Benchmark for Y2CF2 (P-3m1)

### Lattice constant a
| source | value | notes |
|---|---|---|
| PBEsol | 3.627 Å | calculated |
| r2SCAN | 3.664 Å | calculated |
| HSE06 | 3.652 Å | calculated |
| experiment | 3.665 Å | 300 K, powder XRD |

### Lattice constant c
| source | value | notes |
|---|---|---|
| PBEsol | 6.327 Å | calculated |
| HSE06 | 6.363 Å | calculated |
| r2SCAN | 6.322 Å | calculated |
| experiment | 6.29 Å | powder XRD |